Relaxed structures from a DFT study of interstitial Mn in WSe2 (P63/mmc)

They can include metastable forms and reference structures, such as a clean host or a free molecule. Learned potentials proposed many of the starting structures, and made any amorphous part.

A periodic cell (1 Mn, 36 Se and 18 W atoms, charge +3, net moment 4 μB), relaxed in HSE06:
55
Lattice="9.9001 0 0 4.95 8.5737 0 0 0 13.1509" pbc="T T T"
Se 1.672 0.969 1.736
Se 4.952 0.959 1.701
Se 8.232 0.972 1.732
Se 3.303 3.814 1.7
Se 6.602 3.816 1.696
Se 9.902 3.822 1.704
Se 4.954 6.647 1.733
Se 8.258 6.671 1.704
Se 11.548 6.671 1.705
W 3.316 1.917 3.36
W 6.577 1.917 3.359
W 9.895 1.921 3.37
W 4.946 4.74 3.359
W 8.242 4.761 3.355
W 11.551 4.762 3.355
W 6.609 7.613 3.371
W 9.897 7.627 3.355
W 13.184 7.615 3.369
Se 1.659 0.964 4.999
Se 4.952 0.963 5.009
Se 8.244 0.964 5
Se 3.304 3.816 5.009
Se 6.6 3.816 5.009
Se 9.902 3.824 5.005
Se 4.952 6.665 5
Se 8.258 6.672 5.005
Se 11.548 6.673 5.005
Se 3.301 1.901 8.14
Se 6.592 1.902 8.139
Se 9.898 1.908 8.144
Se 4.948 4.75 8.14
Se 8.249 4.758 8.135
Se 11.545 4.758 8.135
Se 6.606 7.61 8.144
Se 9.897 7.611 8.135
Se 13.19 7.61 8.145
W 4.953 0.947 9.789
W 1.665 0.959 9.776
W 8.241 0.961 9.774
W 3.299 3.812 9.789
W 6.607 3.812 9.789
W 9.903 3.834 9.785
W 4.954 6.653 9.774
W 8.272 6.657 9.785
W 11.534 6.657 9.785
Se 3.302 1.903 11.44
Se 6.592 1.903 11.44
Se 9.895 1.926 11.411
Se 4.947 4.752 11.44
Se 8.247 4.758 11.448
Se 11.546 4.759 11.444
Se 6.618 7.602 11.412
Se 9.898 7.614 11.443
Se 13.178 7.605 11.408
Mn 0 0 13.148

A periodic cell (1 Mn, 36 Se and 18 W atoms, charge +2, net moment 5 μB), relaxed in DD-RSH-CAM:
55
Lattice="9.9001 0 0 4.95 8.5737 0 0 0 13.1509" pbc="T T T"
Se 1.642 0.911 1.515
Se 4.947 0.905 1.515
Se 8.252 0.911 1.515
Se 3.288 3.777 1.516
Se 6.606 3.777 1.518
Se 9.898 3.774 1.507
Se 4.947 6.638 1.515
Se 8.249 6.632 1.507
Se 11.547 6.632 1.507
W 3.28 1.853 3.159
W 6.602 1.852 3.158
W 9.891 1.866 3.174
W 4.94 4.735 3.157
W 8.265 4.733 3.164
W 11.519 4.733 3.165
W 6.595 7.575 3.175
W 9.892 7.554 3.166
W 13.188 7.575 3.175
Se 1.644 0.912 4.827
Se 4.948 0.881 4.794
Se 8.252 0.912 4.828
Se 3.268 3.79 4.788
Se 6.627 3.789 4.784
Se 9.898 3.775 4.829
Se 4.948 6.635 4.828
Se 8.25 6.63 4.83
Se 11.547 6.63 4.834
Mn 4.954 2.837 6.513
Se 3.272 1.862 8.241
Se 6.627 1.859 8.238
Se 9.899 1.876 8.199
Se 8.252 4.739 8.2
Se 11.544 4.739 8.199
Se 4.946 4.771 8.237
Se 6.596 7.596 8.198
Se 9.898 7.589 8.199
Se 13.199 7.595 8.194
W 1.633 0.918 9.862
W 4.955 0.916 9.87
W 8.277 0.918 9.862
W 3.292 3.797 9.87
W 6.616 3.796 9.868
W 9.904 3.785 9.853
W 8.251 6.649 9.853
W 11.559 6.649 9.853
W 4.954 6.673 9.862
Se 3.291 1.873 11.51
Se 6.608 1.873 11.511
Se 9.899 1.878 11.52
Se 4.949 4.746 11.511
Se 8.254 4.739 11.512
Se 11.544 4.739 11.512
Se 6.598 7.594 11.52
Se 9.899 7.586 11.512
Se 13.199 7.594 11.521

A periodic cell (1 Mn, 36 Se and 18 W atoms, charge +1, net moment 4 μB), relaxed in DD-RSH-CAM:
55
Lattice="9.9001 0 0 4.95 8.5737 0 0 0 13.1509" pbc="T T T"
Se 1.681 0.977 1.732
Se 4.955 0.967 1.691
Se 8.226 0.975 1.731
Se 3.313 3.813 1.694
Se 6.594 3.813 1.696
Se 9.9 3.819 1.692
Se 4.951 6.641 1.728
Se 8.253 6.67 1.697
Se 11.544 6.671 1.699
W 8.242 4.755 3.349
W 11.552 4.751 3.347
W 9.89 7.636 3.349
W 3.327 1.92 3.368
W 6.576 1.917 3.369
W 9.898 1.921 3.365
W 4.947 4.749 3.371
W 6.604 7.618 3.365
W 13.189 7.615 3.366
Se 1.66 0.964 5.01
Se 4.955 0.957 5.024
Se 8.249 0.961 5.013
Se 3.307 3.818 5.022
Se 6.6 3.816 5.021
Se 9.902 3.823 5.006
Se 4.954 6.673 5.017
Se 8.258 6.667 5.005
Se 11.54 6.666 5.002
Se 3.31 1.908 8.142
Se 6.592 1.907 8.139
Se 9.896 1.901 8.127
Se 4.948 4.75 8.138
Se 8.249 4.757 8.124
Se 11.543 4.755 8.122
Se 6.601 7.613 8.131
Se 9.894 7.617 8.12
Se 13.19 7.61 8.134
W 4.959 0.937 9.795
W 1.661 0.959 9.778
W 8.245 0.956 9.779
W 3.297 3.823 9.797
W 6.607 3.818 9.796
W 9.902 3.825 9.773
W 4.952 6.653 9.779
W 8.274 6.657 9.775
W 11.522 6.654 9.777
Se 3.306 1.903 11.445
Se 6.596 1.903 11.448
Se 9.899 1.933 11.417
Se 8.255 4.761 11.448
Se 11.537 4.76 11.45
Se 6.624 7.599 11.414
Se 13.168 7.597 11.412
Se 4.95 4.755 11.452
Se 9.894 7.607 11.453
Mn 4.949 8.573 13.148

A periodic cell (1 Mn, 36 Se and 18 W atoms, net moment 3 μB), relaxed in DD-RSH-CAM with forces of up to 0.18 eV/Å left:
55
Lattice="9.9001 0 0 4.95 8.5737 0 0 0 13.1509" pbc="T T T"
Mn 3.276 1.796 0.479
Se 1.459 0.823 1.716
Se 5.123 0.845 1.715
Se 8.246 0.93 1.738
Se 6.618 3.789 1.707
Se 9.892 3.787 1.705
Se 3.314 3.916 1.715
Se 4.951 6.625 1.73
Se 8.25 6.625 1.706
Se 11.546 6.627 1.729
W 3.307 1.854 3.32
W 6.633 1.923 3.404
W 9.851 1.917 3.403
W 4.998 4.731 3.394
W 8.255 4.731 3.377
W 11.51 4.725 3.388
W 6.603 7.534 3.393
W 9.883 7.551 3.388
W 13.192 7.576 3.38
Se 1.666 0.932 4.997
Se 4.944 0.931 5.007
Se 3.304 3.75 4.996
Se 4.95 6.632 5.044
Se 11.543 6.628 5.033
Se 8.247 0.914 5.054
Se 6.622 3.8 5.064
Se 9.894 3.797 5.06
Se 8.255 6.627 5.053
Se 3.3 1.909 8.133
Se 6.619 1.913 8.118
Se 9.878 1.908 8.12
Se 4.973 4.775 8.121
Se 11.527 4.777 8.122
Se 6.588 7.598 8.12
Se 9.905 7.598 8.121
Se 8.254 4.767 8.166
Se 13.197 7.618 8.159
W 1.6 0.923 9.748
W 5.009 0.925 9.751
W 8.249 0.968 9.8
W 6.596 3.804 9.8
W 9.919 3.8 9.8
W 3.306 3.885 9.754
W 4.963 6.663 9.801
W 8.251 6.697 9.799
W 11.54 6.664 9.799
Se 3.302 1.917 11.25
Se 8.253 4.766 11.446
Se 6.589 1.9 11.459
Se 9.908 1.895 11.458
Se 4.949 4.759 11.458
Se 11.553 4.763 11.457
Se 6.595 7.632 11.457
Se 9.903 7.627 11.456
Se 13.196 7.619 11.451

A periodic cell (1 Mn, 36 Se and 18 W atoms, charge -1, net moment 2 μB), relaxed in DD-RSH-CAM with forces of up to 0.23 eV/Å left:
55
Lattice="9.9001 0 0 4.95 8.5737 0 0 0 13.1509" pbc="T T T"
Mn 3.287 1.903 0.489
Se 1.484 0.857 1.698
Se 5.106 0.869 1.695
Se 8.249 0.965 1.727
Se 6.613 3.817 1.693
Se 9.888 3.817 1.69
Se 3.31 3.997 1.686
Se 4.955 6.662 1.727
Se 8.25 6.657 1.697
Se 11.544 6.666 1.708
W 3.316 1.915 3.326
W 9.863 1.949 3.387
W 6.624 1.952 3.387
W 5.001 4.757 3.387
W 8.247 4.757 3.367
W 11.503 4.777 3.376
W 6.614 7.566 3.389
W 9.889 7.57 3.382
W 13.182 7.61 3.369
Se 1.671 0.967 4.987
Se 4.939 0.956 4.997
Se 8.25 0.954 5.036
Se 3.296 3.802 4.996
Se 9.89 3.823 5.046
Se 4.95 6.668 5.032
Se 8.254 6.653 5.048
Se 11.543 6.663 5.035
Se 6.621 3.821 5.058
Se 3.305 1.905 8.144
Se 6.619 1.913 8.12
Se 9.875 1.905 8.116
Se 4.974 4.772 8.12
Se 11.526 4.778 8.118
Se 6.588 7.602 8.12
Se 9.906 7.59 8.116
Se 8.255 4.765 8.17
Se 13.196 7.618 8.161
W 1.59 0.924 9.753
W 5.019 0.902 9.758
W 8.249 0.971 9.802
W 6.592 3.803 9.801
W 9.924 3.791 9.801
W 3.3 3.894 9.756
W 4.964 6.659 9.8
W 8.251 6.703 9.8
W 11.533 6.661 9.801
Se 3.306 1.907 11.262
Se 8.255 4.765 11.446
Se 6.59 1.902 11.465
Se 9.906 1.891 11.466
Se 4.946 4.756 11.463
Se 11.553 4.763 11.464
Se 6.591 7.635 11.462
Se 9.903 7.619 11.469
Se 13.199 7.618 11.456

A periodic cell (1 Mn, 36 Se and 18 W atoms, charge -2, net moment 1 μB), relaxed in DD-RSH-CAM with forces of up to 0.12 eV/Å left:
55
Lattice="9.9001 0 0 4.95 8.5737 0 0 0 13.1509" pbc="T T T"
Mn 3.312 1.904 0.433
Se 6.629 3.838 1.641
Se 1.522 0.882 1.726
Se 8.235 0.963 1.743
Se 9.878 3.803 1.698
Se 3.318 3.966 1.748
Se 4.954 6.66 1.724
Se 8.231 6.651 1.692
Se 11.539 6.659 1.715
Se 5.098 0.884 1.752
W 3.304 1.916 3.326
W 9.869 1.937 3.394
W 6.634 2.046 3.392
W 5.071 4.751 3.388
W 8.223 4.75 3.37
W 11.468 4.77 3.384
W 9.862 7.521 3.384
W 6.608 7.571 3.389
W 13.182 7.591 3.37
Se 8.232 0.946 5.026
Se 1.676 0.965 5.003
Se 4.96 0.95 4.971
Se 3.312 3.82 4.979
Se 4.945 6.664 5.035
Se 11.545 6.661 5.036
Se 6.637 3.846 5.114
Se 9.874 3.81 5.054
Se 8.232 6.646 5.057
Se 6.626 1.915 8.122
Se 9.878 1.899 8.108
Se 4.976 4.763 8.132
Se 11.491 4.787 8.078
Se 6.584 7.613 8.116
Se 9.899 7.565 8.086
Se 3.337 1.93 8.168
Se 8.261 4.768 8.166
Se 13.185 7.607 8.162
W 1.59 0.938 9.747
W 5.061 0.834 9.753
W 8.256 0.968 9.797
W 6.623 3.806 9.799
W 9.93 3.79 9.797
W 3.229 3.965 9.754
W 11.498 6.636 9.797
W 4.965 6.662 9.794
W 8.257 6.709 9.794
Se 3.349 1.936 11.22
Se 4.951 4.754 11.444
Se 8.261 4.769 11.44
Se 13.187 7.606 11.441
Se 6.601 1.899 11.456
Se 9.91 1.883 11.464
Se 11.515 4.772 11.497
Se 6.587 7.645 11.451
Se 9.895 7.596 11.489

A periodic cell (1 Mn, 36 Se and 18 W atoms, charge +3), relaxed in DD-RSH-CAM:
55
Lattice="9.9001 0 0 4.95 8.5737 0 0 0 13.1509" pbc="T T T"
Mn 3.305 1.914 0.493
Se 1.568 0.906 1.703
Se 5.043 0.894 1.698
Se 8.251 0.955 1.673
Se 6.612 3.817 1.662
Se 9.894 3.82 1.66
Se 3.296 3.924 1.699
Se 4.954 6.668 1.67
Se 8.255 6.66 1.66
Se 11.551 6.671 1.662
W 3.299 1.903 3.293
W 6.612 1.92 3.327
W 9.877 1.923 3.325
W 4.973 4.765 3.326
W 8.246 4.761 3.314
W 11.514 4.773 3.328
W 6.604 7.591 3.325
W 9.892 7.587 3.329
W 13.194 7.614 3.319
Se 1.657 0.958 4.96
Se 4.945 0.954 4.963
Se 8.251 0.952 4.981
Se 3.299 3.811 4.958
Se 6.609 3.817 4.99
Se 9.892 3.819 4.992
Se 4.951 6.67 4.982
Se 8.25 6.661 4.992
Se 11.552 6.671 4.988
Se 3.302 1.905 8.188
Se 6.616 1.908 8.173
Se 9.882 1.907 8.171
Se 4.963 4.771 8.172
Se 8.25 4.762 8.2
Se 11.536 4.772 8.171
Se 6.594 7.601 8.171
Se 9.904 7.599 8.171
Se 13.197 7.616 8.193
W 1.61 0.93 9.807
W 5.002 0.925 9.81
W 8.253 0.96 9.842
W 6.598 3.81 9.845
W 9.912 3.808 9.843
W 3.301 3.87 9.811
W 4.958 6.667 9.841
W 8.253 6.683 9.842
W 11.55 6.668 9.844
Se 3.298 1.903 11.32
Se 6.602 1.898 11.492
Se 9.894 1.896 11.489
Se 4.947 4.768 11.493
Se 8.25 4.763 11.486
Se 11.545 4.768 11.496
Se 6.59 7.619 11.488
Se 9.902 7.614 11.495
Se 13.198 7.618 11.493

A periodic cell (1 Mn, 36 Se and 18 W atoms, charge +3, net moment 4 μB), relaxed in DD-RSH-CAM with forces of up to 0.14 eV/Å left:
55
Lattice="9.9001 0 0 4.95 8.5737 0 0 0 13.1509" pbc="T T T"
Mn 3.303 1.909 0.399
Se 6.612 3.818 1.748
Se 9.895 3.817 1.744
Se 8.253 6.661 1.744
Se 11.547 6.667 1.75
Se 1.535 0.886 1.793
Se 5.069 0.885 1.79
Se 8.251 0.959 1.759
Se 3.302 3.949 1.789
Se 4.956 6.665 1.758
W 3.294 1.901 3.391
W 6.619 1.927 3.424
W 9.869 1.926 3.424
W 4.979 4.768 3.424
W 8.25 4.763 3.403
W 11.513 4.774 3.422
W 6.603 7.582 3.424
W 9.892 7.582 3.422
W 13.192 7.614 3.41
Se 1.655 0.959 5.044
Se 4.945 0.958 5.043
Se 3.3 3.807 5.042
Se 8.249 0.952 5.071
Se 6.619 3.824 5.077
Se 9.89 3.822 5.078
Se 4.947 6.67 5.072
Se 8.253 6.658 5.078
Se 11.552 6.671 5.074
Se 3.3 1.904 8.093
Se 6.629 1.913 8.088
Se 9.868 1.908 8.089
Se 4.974 4.781 8.088
Se 8.25 4.762 8.134
Se 11.523 4.78 8.086
Se 6.589 7.589 8.089
Se 9.904 7.587 8.086
Se 13.195 7.616 8.13
W 1.596 0.921 9.699
W 5.017 0.918 9.699
W 3.304 3.888 9.7
W 8.254 0.963 9.764
W 6.596 3.808 9.76
W 9.916 3.806 9.758
W 4.961 6.667 9.764
W 8.254 6.688 9.759
W 11.541 6.664 9.763
Se 3.302 1.906 11.166
Se 6.593 1.896 11.412
Se 9.906 1.895 11.411
Se 4.941 4.76 11.412
Se 8.25 4.763 11.41
Se 11.554 4.76 11.415
Se 6.595 7.629 11.411
Se 9.901 7.625 11.415
Se 13.194 7.616 11.418

A periodic cell (1 Mn, 36 Se and 18 W atoms, charge -3), relaxed in DD-RSH-CAM:
55
Lattice="9.9001 0 0 4.95 8.5737 0 0 0 13.1509" pbc="T T T"
Mn 3.28 1.915 0.588
Se 1.535 0.889 1.547
Se 5.044 0.908 1.567
Se 6.607 3.812 1.636
Se 9.902 3.809 1.631
Se 3.314 3.925 1.565
Se 8.249 6.665 1.639
Se 8.247 0.972 1.692
Se 4.967 6.657 1.684
Se 11.538 6.66 1.671
W 3.294 1.911 3.268
W 9.904 1.944 3.332
W 6.59 1.955 3.331
W 4.986 4.734 3.331
W 11.524 4.745 3.321
W 8.249 4.755 3.309
W 6.629 7.608 3.332
W 9.869 7.601 3.322
W 13.189 7.604 3.306
Se 4.925 0.965 4.949
Se 1.679 0.974 4.955
Se 8.251 0.951 4.962
Se 3.3 3.788 4.956
Se 6.62 3.819 4.997
Se 9.895 3.816 4.986
Se 4.958 6.67 4.962
Se 8.25 6.661 4.98
Se 11.538 6.663 4.961
Se 3.301 1.904 8.213
Se 6.603 1.912 8.172
Se 9.889 1.899 8.166
Se 4.966 4.759 8.177
Se 8.261 4.769 8.224
Se 11.537 4.766 8.174
Se 6.584 7.614 8.172
Se 9.909 7.606 8.173
Se 13.196 7.62 8.207
W 1.611 0.933 9.827
W 4.99 0.919 9.829
W 8.248 0.98 9.847
W 6.592 3.796 9.847
W 3.296 3.86 9.83
W 4.969 6.656 9.846
W 11.534 6.655 9.842
W 9.937 3.776 9.852
W 8.247 6.724 9.85
Se 3.296 1.903 11.495
Se 6.581 1.903 11.518
Se 9.913 1.887 11.527
Se 4.946 4.748 11.513
Se 8.26 4.772 11.485
Se 11.559 4.757 11.52
Se 6.588 7.641 11.521
Se 9.907 7.628 11.519
Se 13.197 7.62 11.495

A periodic cell (1 Mn, 36 Se and 18 W atoms, charge -3, net moment 2 μB), relaxed in DD-RSH-CAM with forces of up to 0.11 eV/Å left:
55
Lattice="9.9001 0 0 4.95 8.5737 0 0 0 13.1509" pbc="T T T"
Mn 3.263 1.895 0.439
Se 9.89 3.839 1.635
Se 5.084 0.87 1.706
Se 8.255 0.961 1.747
Se 6.622 3.82 1.686
Se 3.295 3.976 1.704
Se 4.956 6.647 1.714
Se 8.265 6.644 1.69
Se 11.55 6.673 1.692
Se 1.496 0.868 1.76
W 3.319 1.927 3.326
W 6.614 1.962 3.386
W 9.846 2.056 3.388
W 5.006 4.762 3.385
W 8.287 4.752 3.367
W 11.461 4.793 3.374
W 6.625 7.498 3.39
W 9.902 7.548 3.382
W 13.188 7.568 3.366
Se 4.936 0.949 4.994
Se 8.256 0.949 5.017
Se 1.649 0.957 4.958
Se 3.284 3.814 4.987
Se 4.942 6.652 5.042
Se 11.553 6.674 5.046
Se 6.63 3.825 5.061
Se 9.885 3.85 5.1
Se 8.267 6.638 5.055
Se 6.625 1.91 8.132
Se 9.904 1.905 8.134
Se 4.976 4.76 8.135
Se 11.492 4.807 8.077
Se 6.582 7.578 8.091
Se 9.893 7.569 8.087
Se 3.325 1.933 8.186
Se 8.253 4.769 8.167
Se 13.192 7.615 8.165
W 1.616 0.846 9.755
W 5.049 0.825 9.764
W 8.26 0.968 9.801
W 6.619 3.808 9.803
W 9.939 3.839 9.8
W 3.222 4.004 9.762
W 11.495 6.644 9.799
W 4.976 6.655 9.802
W 8.241 6.704 9.8
Se 3.337 1.945 11.212
Se 9.932 1.891 11.444
Se 8.253 4.771 11.447
Se 13.191 7.615 11.448
Se 6.607 1.9 11.455
Se 4.954 4.752 11.455
Se 11.514 4.797 11.508
Se 6.587 7.614 11.493
Se 9.891 7.596 11.5

A periodic cell (MnW18Se36, charge +3, net moment 6 μB), relaxed in DD-RSH-CAM:
{"group": "P-1", "cell": {"a": 9.9, "b": 9.9, "c": 13.151, "alpha": 90.0, "beta": 90.0, "gamma": 120.0}, "sites": [["Mn", "1h", 0.5, 0.5, 0.5], ["Se", "2i", 0.0548, 0.2767, 0.1186], ["Se", "2i", 0.0549, 0.2768, 0.3702], ["Se", "2i", 0.0556, 0.6106, 0.3708], ["Se", "2i", 0.0557, 0.6106, 0.1181], ["Se", "2i", 0.0558, 0.9437, 0.3704], ["Se", "2i", 0.0558, 0.9436, 0.1181], ["Se", "2i", 0.2741, 0.3879, 0.6325], ["Se", "2i", 0.2765, 0.389, 0.8812], ["Se", "2i", 0.2772, 0.7233, 0.8814], ["Se", "2i", 0.2773, 0.0556, 0.8814], ["Se", "2i", 0.2774, 0.7232, 0.6298], ["Se", "2i", 0.2775, 0.0556, 0.6298], ["Se", "2i", 0.3869, 0.6122, 0.3674], ["Se", "2i", 0.3873, 0.274, 0.3672], ["Se", "2i", 0.3885, 0.6111, 0.1188], ["Se", "2i", 0.3885, 0.276, 0.1189], ["Se", "2i", 0.3887, 0.9438, 0.3705], ["Se", "2i", 0.3888, 0.9437, 0.1181], ["W", "2i", 0.0523, 0.276, 0.7562], ["W", "2i", 0.0548, 0.6102, 0.7556], ["W", "2i", 0.0549, 0.9445, 0.7556], ["W", "2i", 0.2763, 0.3884, 0.243], ["W", "2i", 0.2767, 0.7241, 0.2438], ["W", "2i", 0.2767, 0.053, 0.2438], ["W", "2i", 0.3875, 0.6116, 0.757], ["W", "2i", 0.3877, 0.2758, 0.7568], ["W", "2i", 0.3891, 0.9445, 0.7557]]}

A periodic cell (36 Se and 18 W atoms), relaxed in DD-RSH-CAM:
54
Lattice="9.9001 0 0 4.95 8.5737 0 0 0 13.1509" pbc="T T T"
Se 1.646 0.954 1.659
Se 4.948 0.954 1.657
Se 8.249 0.953 1.661
Se 3.297 3.815 1.658
Se 6.597 3.814 1.659
Se 9.899 3.813 1.66
Se 4.948 6.673 1.66
Se 8.248 6.672 1.66
Se 11.548 6.672 1.661
W 3.293 1.902 3.312
W 6.593 1.902 3.314
W 9.893 1.903 3.314
W 4.943 4.762 3.314
W 8.242 4.76 3.315
W 11.543 4.76 3.315
W 6.593 7.619 3.315
W 9.893 7.619 3.315
W 13.194 7.618 3.315
Se 1.647 0.954 4.966
Se 4.949 0.955 4.967
Se 8.249 0.953 4.967
Se 3.299 3.813 4.968
Se 6.597 3.812 4.968
Se 9.899 3.812 4.97
Se 4.949 6.672 4.969
Se 8.248 6.672 4.97
Se 11.548 6.671 4.969
Se 3.295 1.903 8.194
Se 6.593 1.903 8.195
Se 9.894 1.904 8.195
Se 4.944 4.758 8.196
Se 8.244 4.759 8.193
Se 11.544 4.759 8.192
Se 6.595 7.617 8.192
Se 9.894 7.617 8.193
Se 13.196 7.619 8.194
W 1.649 0.953 9.847
W 4.95 0.952 9.848
W 8.249 0.956 9.849
W 3.297 3.814 9.848
W 6.6 3.811 9.849
W 9.899 3.812 9.848
W 4.95 6.67 9.848
W 8.249 6.67 9.847
W 11.552 6.671 9.848
Se 3.296 1.904 11.499
Se 6.593 1.903 11.503
Se 9.895 1.904 11.502
Se 4.945 4.758 11.501
Se 8.245 4.76 11.503
Se 11.544 4.76 11.503
Se 6.596 7.617 11.502
Se 9.895 7.616 11.502
Se 13.195 7.617 11.502

A periodic cell (1 Mn, 36 Se and 18 W atoms, charge +2, net moment 5 μB), relaxed in HSE06:
55
Lattice="9.9001 0 0 4.95 8.5737 0 0 0 13.1509" pbc="T T T"
Se 4.972 0.943 1.625
Se 3.323 3.799 1.624
Se 6.622 3.8 1.62
Se 9.922 3.804 1.626
Se 8.277 6.655 1.626
Se 11.569 6.655 1.626
Se 1.696 0.954 1.661
Se 8.249 0.957 1.657
Se 4.975 6.628 1.658
W 3.339 1.901 3.284
W 6.598 1.901 3.284
W 9.918 1.903 3.293
W 4.969 4.722 3.284
W 8.265 4.744 3.277
W 11.572 4.745 3.277
W 6.631 7.596 3.293
W 9.919 7.608 3.277
W 13.207 7.597 3.291
Se 1.68 0.945 4.93
Se 4.973 0.942 4.938
Se 8.264 0.945 4.93
Se 3.323 3.799 4.939
Se 6.622 3.798 4.939
Se 9.922 3.805 4.933
Se 4.972 6.646 4.931
Se 8.279 6.653 4.933
Se 11.568 6.654 4.933
Se 3.341 1.891 8.095
Se 6.63 1.892 8.094
Se 9.936 1.898 8.097
Se 4.986 4.74 8.094
Se 8.285 4.747 8.088
Se 11.585 4.746 8.088
Se 6.644 7.599 8.097
Se 9.934 7.603 8.089
Se 13.228 7.599 8.098
W 1.701 0.947 9.736
W 8.277 0.949 9.734
W 3.336 3.8 9.75
W 9.94 3.823 9.743
W 4.991 6.642 9.735
W 8.308 6.645 9.744
W 11.568 6.643 9.742
W 4.99 0.937 9.75
W 6.643 3.8 9.75
Se 3.34 1.889 11.4
Se 6.632 1.89 11.401
Se 9.935 1.917 11.369
Se 4.986 4.74 11.401
Se 8.286 4.745 11.407
Se 11.584 4.746 11.403
Se 6.658 7.589 11.372
Se 9.935 7.601 11.402
Se 13.212 7.589 11.364
Mn 4.969 8.56 13.089

A periodic cell (1 Mn, 36 Se and 18 W atoms, charge +2, net moment 5 μB), relaxed in DD-RSH-CAM:
55
Lattice="9.9001 0 0 4.95 8.5737 0 0 0 13.1509" pbc="T T T"
Se 4.973 0.945 1.629
Se 3.325 3.799 1.628
Se 6.622 3.8 1.624
Se 9.923 3.804 1.629
Se 8.276 6.655 1.63
Se 11.569 6.656 1.63
Se 1.701 0.957 1.672
Se 8.245 0.96 1.668
Se 4.976 6.623 1.669
W 3.341 1.902 3.293
W 6.596 1.902 3.293
W 9.918 1.903 3.301
W 4.969 4.72 3.293
W 8.265 4.744 3.283
W 11.572 4.744 3.283
W 6.631 7.596 3.302
W 9.919 7.608 3.283
W 13.206 7.597 3.299
Se 1.681 0.946 4.94
Se 4.973 0.941 4.949
Se 8.264 0.945 4.94
Se 3.322 3.8 4.95
Se 9.923 3.806 4.941
Se 4.972 6.646 4.941
Se 8.28 6.652 4.942
Se 11.567 6.653 4.941
Se 6.624 3.799 4.95
Se 3.341 1.891 8.086
Se 6.629 1.892 8.085
Se 9.936 1.899 8.086
Se 4.986 4.739 8.086
Se 8.284 4.746 8.078
Se 11.585 4.745 8.077
Se 6.644 7.599 8.086
Se 9.934 7.604 8.078
Se 13.227 7.599 8.088
W 1.702 0.947 9.728
W 4.99 0.937 9.744
W 8.277 0.949 9.726
W 3.336 3.801 9.744
W 6.643 3.8 9.744
W 9.94 3.825 9.734
W 4.991 6.641 9.726
W 8.31 6.644 9.735
W 11.566 6.642 9.734
Se 3.339 1.889 11.397
Se 6.632 1.889 11.398
Se 9.935 1.922 11.358
Se 4.986 4.74 11.398
Se 8.286 4.745 11.403
Se 11.583 4.746 11.399
Se 6.662 7.586 11.362
Se 9.935 7.6 11.398
Se 13.206 7.586 11.353
Mn 4.97 8.56 13.089
